| crystal | symmetry | system | method | computed Eg [eV] | lab value |
|---|---|---|---|---|---|
| GaAl2N3 | P-3m1 | +1.2% shear strain between [0001] and [1-100] | r2SCAN | 3.49 | GaAl2N3 (alloy, P63mc): band gap = 4.87 eV (film, optical transmittance and reflectance) |
| Ag2GeMoN4 | I-4 | - | HSE06 | 1.71 | - |
| Sc2OS | R-3m | - | HSE06 | 0.00 | - |
| bismuth tantalate | I41/amd | constrained to the BiVO4 lattice | HSE06 | 3.72 | unstrained BiTaO4 (P-1): band gap = 3.06 eV (powder, UV-vis diffuse reflectance) |
| Na2Li4AcScP4 | C2/m | - | HSEsol | 1.09 | - |
| YPb2 | Cmcm | +1.5% biaxial strain in the (100) plane | HSEsol+SOC | 0.00 | - |
| PtGeS | Pca21 | - | HSE06 | 1.36 | - |
| Sn2Te | P63/mmc | - | HSE06 | 0.00 | - |